DFT results

Formula, Symmetry, System, Theory, Remark, Result, lab value
GaAlPSb, I212121, -, GGA-PBE, -, unit-cell parameter a 5.856 Å; lattice parameter b 5.856 Å; unit-cell edge length c 11.74 Å, -
Al4Pt2Ir, "Cm, #8", -, GGA-PBE, -, average bond length from Ir to its 8 closest atoms 2.613 Å; average bond length from Pt to its 8 closest atoms 2.621 Å, -
Ga3In3S3TeSe2, -, 2D slab, HSE, doubtful, valence band maximum below the vacuum level 6.21 eV, -
rhombohedral Bi, R-3m, "(11-20) surface, 9.2 Å film", GGA-PBEsol, -, work function φ 3.92 eV, "Bi (rhombohedral, R-3m): work function = 4.4 eV (photoelectric)"
HgZnSeTe, R3m, -, Stillinger-Weber (force field), -, V/N 27.7 Å³ per atom, -
Sn6SiGeO16, "Pmmm, #47", -, LDA, -, orientationally averaged effective hole mass (harmonic average) 1.377 m0; ΔE_mix vs. Immm Sn3GeO8 and Immm Sn3SiO8 2.405 meV atom⁻¹, -
1T-vanadium ditelluride, -, "2D slab, 4-layer", r²SCAN+D3(BJ), -, work function φ 5.01 eV, "VTe2 (P-3m1): work function = 4.7 eV (film, 1 layer, (001) face, 300 K, synchrotron photoemission)"
BiSb3SeTe5, Cm, "P substituting for Te (site 2 of 5), 1 in 15", PBE+D3(BJ), -, unit-cell parameter a 7.311 Å; lattice parameter b 4.215 Å; mean dopant–neighbour distance over the 3 closest atoms 2.647 Å; relative change in volume per atom -2.395 %, -